Experimentally, unstrained NaS (R-3m) has a volume of 26.23 Å³/atom (diffraction). Calculations on beta-disodium disulfide (+3% biaxial strain in the (0001) plane) with PET-OMat-S (machine-learned potential) yield a volume of 24 Å³ per atom.
With TM, we obtain for Sc₄PSe₃ [Pm3̄m] a volume of 20 Å³ per atom.
With r2SCAN, we obtain for TiSc₂SiC [P4/mmm] (on the lattice of Sc2TiGaC) (remark: without LO-TO splitting) a highest zone-center phonon frequency of 607 cm⁻¹.
With r2SCAN, we obtain for Cs2Ag2HfS4 [C222] a mean electron effective mass of 0.38 electron masses.
With LDA, we obtain for PdAu2Sn4 [R-3m] (+3% uniaxial strain along [0001]) a density of states within about 0.2 eV of the Fermi level of 0.416 states/eV per atom.
Calculations on Al₂Ir₂La [I4/mmm] with vdW-DF3-opt2 yield a density of states within about 0.2 eV of the Fermi level of 0.517 states/eV per atom.
With SCAN+rVV10, we obtain for GeTe [Cmc21] a density of states within about 0.2 eV of the Fermi level of 0.194 states/eV per atom and a mean Fermi velocity of 5.380 10⁵ m/s.
With BEEF-vdW, we obtain for Hf₄Se₇S [Cm] a volume of 27 Å³ per atom.
With r2SCAN, we obtain for Ti [P6/mmm] (-1.2% uniaxial strain along [1-100]) (remark: doubtful: the average over energy may be far from the value at the Fermi level itself, and can even change the other way) a density of states within about 0.2 eV of the Fermi level of 0.837 states/eV per atom.
Calculations on Mg3Hg2SSe4 [R3m] with r2SCAN yield a lowest optical phonon at the zone centre (negative if imaginary) of 17.69 cm⁻¹.
With optPBE-vdW, we obtain for Al₂Sc₂GaN₅ [C2] a volume of 12 Å³ per atom.
Calculations on Cd₂LaCaSi₂ [Imm2] with PBEsol (remark: doubtful: the cell and its end members may not have kept one structure) yield an energy of mixing from LaCdSi and CaCdSi in the P63/mmc structure of 16.50 meV/atom.